First-principles data

## titanium mononitride, at 12 GPa
GGA-PBEsol results
unit-cell parameter a: 4.159 Å
crystal density: 5.712 g cm⁻³
mean nearest-neighbor separation: 2.080 Å
shortest N–X distance (X in the first shell): 2.080 Å
maximum first-shell N–neighbour separation r_max: 2.080 Å
volume change: -3.615 %
experiment: TiN (NaCl type, Fm-3m) at ambient pressure: a = 4.238 Å; TiN (cubic, Fm3m, Fm-3m) at ambient pressure: density = 5.388 g/cm³ (theoretical (X-ray) density)

## niobium(IV) selenide, sheet, +1.5% biaxial strain in its plane
GGA-PBE results
density of states within about 0.2 eV of the Fermi energy: 0.940 states/eV per atom
energy relative to the unstrained structure: 5.160 meV/atom
mean in-plane 2D stress (positive = tensile): 1.699 N/m

## TiWTa2 in C2/c
GGA-PBE results
calculated band gap: 0.00 eV

## rock-salt hafnium mononitride, -2.4% biaxial strain in the (001) plane
revPBE results
density of states within about 0.2 eV of the Fermi energy: 0.305 states/eV per atom
average Fermi velocity: 10.69 10⁵ m/s
energy relative to the unstrained structure: 28.55 meV/atom
average in-plane stress (tensile positive): -17.14 GPa

## wurtzite indium(III) phosphide
GW (G₀W₀@LDA) results
calculated band gap: 1.31 eV
experiment: InP (P63mc): band gap = 1.42 eV (nanostructure, 300 K, photoluminescence)

## Na2YAuCl6 in Fm-3m, at 6 GPa
WC results
calculated band gap: 1.75 eV

## strontium aluminum niobate in P4/mmm
GGA-PBE results
remark: doubtful
harmonic average of the effective mass of holes over crystal directions: 2.671 m₀

## Ag2CoSn in Pmm2
PW91 results
density of states within about 0.2 eV of the Fermi energy: 0.779 states/eV per atom
near-E_F spin polarization: -60.73 %
maximum site-projected spin moment: 1.589 μB

## alpha-Si3N4 in P31c, -2.4% uniaxial strain along [0001]
GGA-PBE results
uniaxial stress (+ tensile, − compressive): -9.509 GPa

## ScNbSb2Cl2 in P-6m2
PBE+D3(BJ) results
E_form: -0.65 eV/atom

## Zn3STe2 in I-4m2
MACE-MPA-0 (machine-learned potential) results
E_form: -0.55 eV/atom

## Sc2YN3 in Immm
GGA-PBE results
incompressibility: 181 GPa

## CsLuC2O6 in C2/c, -1% uniaxial strain along [100]
r²SCAN results
average volume per atom: 15.2 Å³ per atom

## TiCrC2 in R-3m, -1.2% uniaxial strain along [0001]
GGA-PBEsol results
remark: without LO-TO splitting
top zone-centre optical mode: 737 cm⁻¹

## MnW2Si in Fm-3m
GGA-PBEsol results
remark: not the ground state
E_form: 0.06 eV/atom

## CaMg4Y in P-6m2, -1.6% biaxial strain in the (0001) plane
WC results
density of states within about 0.4 eV of the Fermi energy: 0.820 states/eV per atom
energy relative to the unstrained structure: 3.723 meV/atom
average in-plane stress (tensile positive): -1.486 GPa

## Sn2GeMgO4, sheet, +1.6% uniaxial strain along a shortest lattice vector, other dimensions held
r2SCAN+rVV10 results
remark: doubtful
VBM depth below vacuum: 4.83 eV

## Sr2CuAsO6 in Fm-3m
GGA-PBEsol results
calculated band gap: 0.00 eV

## Pd6Ge2Si in P-6, +2.25% shear strain between [0001] and [11-20]
GGA-PBEsol results
density of states within about 0.2 eV of the Fermi energy: 0.222 states/eV per atom

## GeSiO4 in P21
SevenNet-l3i5 (machine-learned potential) results
average volume per atom: 15.5 Å³ per atom

## GdEu2VC7 in Cmcm
PBE+U results
average volume per atom: 14.1 Å³ per atom

## Co3Pd in C2/m, +1.5% biaxial strain in the (001) plane
MACE-MPA-0 (machine-learned potential) results
average volume per atom: 12.5 Å³ per atom

## Pb4C3Ge in P-4m2, at 4 GPa
GGA-PBE results
average volume per atom: 21.3 Å³ per atom

## Fe3CoPdNi in P4mm
EAM (force field) results
remark: doubtful: it relaxed to a cell whose proportions differ from the given one's by over 8%
lowest optical-branch frequency at the BZ center (negative for an imaginary mode): 117.9 cm⁻¹